Calculated properties

PBEsol predicts that tetragonal Ag2AlGaSe4 (I-4, #82) has a theoretical band gap Eg of 0.65 eV.
In experiments on Al2S4Zn (layered hexagonal), the band gap is 4.36 eV. LDA gives tetragonal Al2S4Zn (P-42m, #111) a theoretical band gap Eg of 2.77 eV.
LDA (VWN) predicts that eta-AuSn4 (Ccce, #68) (+1.6% uniaxial strain along [001], other dimensions held) has a theoretical band gap Eg of 0.00 eV.
PBEsol predicts that rhombohedral ordered Sc0.5In0.5N (R-3m, #166) (+1.5% biaxial strain in the (0001) plane, other dimensions held) has a theoretical band gap Eg of 1.06 eV.
v2-sregTM predicts that Fe4Al3 (I4/mmm) (+4.5% uniaxial strain along [001]) has a theoretical band gap Eg of 0.00 eV.
HSE06+D3(BJ) predicts that monoclinic BiSSbTe2 (Cm, #8) (+1% uniaxial strain along [010]) has a theoretical band gap Eg of 0.75 eV.
When LaP2Ru2 (I4/mmm) is measured, the band gap is 0 eV (a metal, no gap). HISS predicts that tetragonal LaP2Ru2 (I4/mmm, #139) has a theoretical band gap Eg of 0.00 eV.
In the lab, unstrained GeS2 (amorphous, glass) shows an optical gap of 3.2 eV (approximate). PBEsol predicts that GeS2 (Fdd2) (+1.6% uniaxial strain along [010], other dimensions held) has a theoretical band gap Eg of 2.36 eV.
HSE06 gives orthorhombic Cd2Se2TeZn (Imm2, #44) a theoretical band gap Eg of 1.37 eV.
HSE06 predicts that monoclinic BBaS4Y (C2/m, #12) has a theoretical band gap Eg of 2.55 eV.
r²SCAN gives tetragonal C4CrMo2Nb2V3 (I4mm, #107) a theoretical band gap Eg of 0.00 eV.
HSE06 predicts that hexagonal LuO2Rb (P6_3/mmc, #194) has a theoretical band gap Eg of 5.17 eV.
WC gives cubic Ir7Rh (Fm-3m, #225) a theoretical band gap Eg of 0.00 eV.
MS2 gives hexagonal Cu2V (P6/mmm, #191) a theoretical band gap Eg of 0.00 eV.
LDA gives monoclinic CaS2 (C2/c, #15) a theoretical band gap Eg of 1.01 eV.
vdW-DF3-opt1 gives cubic Ag3Ga (Pm-3m, #221) a theoretical band gap Eg of 0.00 eV.
HSE06 gives orthorhombic CHf2N3Ti2 (Imm2, #44) a theoretical band gap Eg of 0.00 eV.
LDA predicts that In5Al2As5P2 (R3m) (remark: doubtful: the gap is so narrow that the bands may be crossed or inverted) has a theoretical band gap Eg of 0.12 eV.
Experiment gives unstrained O3Y2 (Ia-3) a band gap of 5.6 eV (approximate value). r²SCAN predicts that A-type O3Y2 (P-3m1, #164) (+0.75% uniaxial strain along [1-100]) has a theoretical band gap Eg of 4.68 eV.
r²SCAN predicts that cubic BiNi2 (Fd-3m, #227) has a theoretical band gap Eg of 0.00 eV.
HSE06 predicts that MgScCu (P-62m) (on the lattice of MgScRh) has a theoretical band gap Eg of 0.00 eV.
HSE06 gives Nb2V3Al (R-3m) (-1.2% biaxial strain in the (11-20) plane) a theoretical band gap Eg of 0.00 eV.
HISS gives ZrScAg8 (P4/m) a theoretical band gap Eg of 0.00 eV.
Experimentally, Mg3N2 (anti-bixbyite, Ia-3) at ambient pressure has a band gap of 2.8 eV. PBEsol predicts that rhombohedral Mg3N2 (R-3c, #167) (at 4 GPa) has a theoretical band gap Eg of 1.40 eV.